Simulation summary

crystal; space group; case; theory; remark; result; experimental value
Ba4Au3; -; (10-11) film, about 9 Å thick; r2SCAN; -; electronic DOS in a window of about ±0.2 eV centered on the Fermi energy 0.926 states/eV per atom; -
(010)-oriented monoclinic Zn2Ag3F8 surface; C2/m, No. 12; 9.6 Å thick film; HSE06; -; electronic DOS in a window of about ±0.2 eV centered on the Fermi energy 0.268 states/eV per atom; -
MoPt2Ag; P4/mmm; (110) surface, 5.9 Å film; r2SCAN+SOC; -; electronic DOS in a window of about ±0.2 eV centered on the Fermi energy 0.594 states/eV per atom; -
(100)-oriented tetragonal InCu8 surface; I4/mmm, No. 139; 15.5 Å thick film; BEEF-vdW; doubtful; electronic DOS in a window of about ±0.2 eV centered on the Fermi energy 0.337 states/eV per atom; -
(11-20)-oriented hexagonal PdSrP surface; P6_3/mmc, No. 194; 10.2 Å thick film; HSE03; -; electronic DOS in a window of about ±0.2 eV centered on the Fermi energy 0.597 states/eV per atom; -
(10-10)-oriented hexagonal Al2Ag3Au3 surface; P-62m, No. 189; 18.8 Å thick film; HSE06; -; electronic DOS in a window of about ±0.2 eV centered on the Fermi energy 0.252 states/eV per atom; -
(110)-oriented tetragonal Al2MnCr surface; P4mm, No. 99; 10.2 Å thick film; optB86b-vdW; -; electronic DOS in a window of about ±0.2 eV centered on the Fermi energy 0.685 states/eV per atom; -
(11-20)-oriented hexagonal InNiNb4C2 surface; P-6m2, No. 187; 4.7 Å thick film; SG4; doubtful; electronic DOS in a window of about ±0.2 eV centered on the Fermi energy 0.622 states/eV per atom; -
(11-20)-oriented hexagonal Nb2BAs surface; P6_3/mmc, No. 194; 8.4 Å thick film; PBEsol; -; electronic DOS in a window of about ±0.2 eV centered on the Fermi energy 0.617 states/eV per atom; -
Sc5Bi; Cmmm; -; r2SCAN; -; electronic DOS in a window of about ±0.2 eV centered on the Fermi energy 1.528 states/eV per atom; -
(100)-oriented tetragonal AlZn2Ti5 surface; I4/mmm, No. 139; 7.9 Å thick film; PBEsol; -; electronic DOS in a window of about ±0.2 eV centered on the Fermi energy 1.129 states/eV per atom; -
L10 FeNi; P4/mmm, No. 123; -; r2SCAN+rVV10; -; "electronic DOS in a window of about ±0.2 eV centered on the Fermi energy 0.565 states/eV per atom; mean carrier speed at the Fermi energy 5.534 10⁵ m/s; spin polarisation of the electronic states near the Fermi level -54.46 %; largest atomic spin magnetic moment 2.874 Bohr magnetons"; FeNi (alloy, Fm-3m): ordered moment = 2.6 μB (for Fe, neutron diffuse scattering)
(001)-oriented orthorhombic AuSr2 surface; Pnnm, No. 58; 6.7 Å thick film; MS-PBEl; -; electronic DOS in a window of about ±0.2 eV centered on the Fermi energy 0.782 states/eV per atom; -
(010)-oriented monoclinic In5Ag12Au2 surface; C2/m, No. 12; 7.7 Å thick film; PBEsol; -; electronic DOS in a window of about ±0.2 eV centered on the Fermi energy 0.344 states/eV per atom; -
trigonal Hf3S2SeTe3; P31m, No. 157; two-dimensional crystal, 2-layer stack; TM; -; electronic DOS in a window of about ±0.2 eV centered on the Fermi energy 0.172 states/eV per atom; -
La2PAs; P4/mmm; -; WC; -; electronic DOS in a window of about ±0.2 eV centered on the Fermi energy 0.104 states/eV per atom; -
tetragonal In4Pd; P4/nbm, No. 125; -; r2SCAN; doubtful; electronic DOS in a window of about ±0.2 eV centered on the Fermi energy 0.385 states/eV per atom; -
Ca3PdIn3Ge2; P-62m; -; r2SCAN+SOC; -; electronic DOS in a window of about ±0.2 eV centered on the Fermi energy 0.248 states/eV per atom; -
(110)-oriented cubic GaPtCoSc surface; F-43m, No. 216; 4.3 Å thick film; r2SCAN; -; "electronic DOS in a window of about ±0.2 eV centered on the Fermi energy 0.561 states/eV per atom; spin polarisation of the electronic states near the Fermi level -34.07 %; largest atomic spin magnetic moment 1.256 Bohr magnetons"; -
(110)-oriented tetragonal Mn2VNb surface; P4/mmm, No. 123; 6.2 Å thick film; vdW-DF2; -; "electronic DOS in a window of about ±0.2 eV centered on the Fermi energy 1.067 states/eV per atom; spin polarisation of the electronic states near the Fermi level -21.62 %; largest atomic spin magnetic moment 0.961 Bohr magnetons"; -
MgTi5; P-6m2; (11-20) surface, 8.8 Å film; HISS; -; electronic DOS in a window of about ±0.2 eV centered on the Fermi energy 0.407 states/eV per atom; -
(10-10)-oriented trigonal Ag3Pd2Mg4 surface; P-3m1, No. 164; 3.9 Å thick film; PBEsol; doubtful; electronic DOS in a window of about ±0.2 eV centered on the Fermi energy 0.287 states/eV per atom; -
tetragonal V2S; P4/nmm, No. 129; two-dimensional crystal, 3-layer stack; r2SCAN; -; electronic DOS in a window of about ±0.2 eV centered on the Fermi energy 0.685 states/eV per atom; -
(010)-oriented monoclinic Cu5Sb surface; C2/m, No. 12; 5.6 Å thick film; EV93; -; electronic DOS in a window of about ±0.2 eV centered on the Fermi energy 0.322 states/eV per atom; -